First-principles data

[r²SCAN] Ir-Co compound Ir₅Co [Amm2], up-down-up-down spin configuration (remark: doubtful): energy relative to the state initialized with parallel spins = 34.12 meV per Co atom
[TPSS] LaLuAl2O6 [P4/mmm]: electron effective mass = 0.48 m₀
[rVV10] C₂H₆Cl₂SO [P2₁]: B0 = 12 GPa
[r²SCAN] Au₂CdPbS₃Te [Cm], fixed Ag₂CdPbS₃Te cell: Poisson's ratio (Voigt–Reuss–Hill average) = 0.444, longitudinal wave speed cL in a polycrystal = 2.291 km s⁻¹, vt (polycrystal) = 0.728 km s⁻¹, elastic-constant Debye temperature TD = 81.94 K
[SevenNet-l3i5 (machine-learned potential)] Mg2ScVO6 [R3]: B0 = 134 GPa
[r2SCAN+D3(BJ)] CO2 [Pnma]: electron effective mass = 0.75 m₀
[SevenNet-0 (machine-learned potential)] Lu₂Zr₂S₇ (lutetium zirconium sulfide) [Fd3̄m]: longitudinal wave speed cL in a polycrystal = 4.818 km s⁻¹, vt (polycrystal) = 2.252 km s⁻¹, elastic-constant Debye temperature TD = 266.3 K
[PBEsol] PbMoF6 [I4/m]: average volume per atom = 20 Å3/atom
[HISS] Ta-Fe-Hg compound TaFe₄Hg [F4̄3m]: net magnetization = 1.6 Bohr magnetons per atom
[TM] Na₃SF [Pm3̄m]: 50th-percentile optical transition energy = 6.521 eV
[r²SCAN] Mo3Ru2Cu3 [R32]: crystal density = 10.21 g/cc, mean nearest-neighbour distance = 2.504 Å, a-axis lattice constant = 7.088 Å, unit cell dimension c = 7.637 Å, mean distance between the ruthenium site and the 12 closest atoms = 2.713 Å
[r²SCAN] USb2 [P4/nmm], +1.5% uniaxial strain along [100]: net magnetization = 0.0 Bohr magnetons per atom
[r2SCAN+D3(BJ)] C₇H₇BrN₂S [P1̄]: theoretical direct gap Eg,dir = 3.534 eV
[AM05] CaAuZn [Pnma]: D(E) averaged from about 0.4 eV below to about 0.4 eV above EF = 0.514 states/eV per atom
[PBEsol] YTiF₆ (yttrium titanium fluoride) [Fm3̄m], (110) in-plane biaxial strain of +1%: average volume per atom = 18 Å3/atom
[HSE06] Mg5Zr3 [I4/mmm], -1.5% biaxial strain in the (001) plane: average volume per atom = 22 Å3/atom
[PBEsol+D3] Lu₅N₃O₃ [Pmm2]: theoretical direct gap Eg,dir = 2.468 eV
[GLLB-SC] TaNbI₆Br₂ [C2]: theoretical band gap = 0.7 eV
[MACE-MPA-0 (machine-learned potential)] Mg-Zr compound Mg₅Zr₄ [I4/mmm], (110) in-plane biaxial strain of +1%: average volume per atom = 23 Å3/atom
[r²SCAN] Ru3AlCo3 [R3m] (remark: not the ground state; doubtful): average volume per atom = 13 Å3/atom
[PBEsol] Sn₂GeSi [R3̄m], (112̄0) in-plane biaxial strain of +1.2% (remark: doubtful): energy relative to the unstrained structure = 2.341 meV per atom
[HSE06+D3(BJ)] TaSn3Te8 [P-3m1]: theoretical band gap = 0.0 eV
[PBEsol] 2H delafossite copper(I) chromite, (0001) in-plane biaxial strain of +0.75%: average volume per atom = 11 Å3/atom [lab value: unstrained CuCrO2 (P63/mmc): volume = 10.92 Å³/atom (diffraction)]
[LDA] elemental bromine (Br) [Cmce]: average volume per atom = 27 Å3/atom [lab value: volume = 31.89 Å³/atom (5 K, diffraction)]
[PBEsol] Hf5Os4Co [P4/mmm], -3% biaxial strain in the (001) plane: average volume per atom = 16 Å3/atom
[r²SCAN] scheelite LuNbO4 [I41/a], +0.8% biaxial strain in the (001) plane: average volume per atom = 12 Å3/atom
[rVV10] C₂₆H₈Br₂F₁₄N₂O₄ [P1̄] (remark: doubtful): hole effective mass (harmonic mean over directions) = 4.206 m₀
[PBEsol+SOC] UAu₂Si₂ (uranium gold silicide) [I4/mmm]: theoretical band gap = 0.0 eV [lab value: band gap = 0 eV (a metal, no gap)]
[LDA] Mg-Ag-In compound Mg₅AgIn [P4/mmm]: D(E) averaged from about 0.2 eV below to about 0.2 eV above EF = 0.328 states/eV per atom
[r²SCAN] La-Au-Zn compound La₄Au₃Zn [Pmm2] (remark: without LO-TO splitting): maximum zone-center phonon frequency (no LO-TO splitting) = 134 cm⁻¹
[MS-PBEl] VPtSe3Te [Cm], +3% biaxial strain in the (100) plane: net magnetization = 0.2 Bohr magnetons per atom
[vdW-DF3-opt1] Au-Cu-Zn compound AuCuZn₂ [Pmmn], (001) in-plane biaxial strain of -0.8%: average volume per atom = 14 Å3/atom [lab value: unstrained AuCuZn2 (Fm-3m): volume = 14.38 Å³/atom (diffraction)]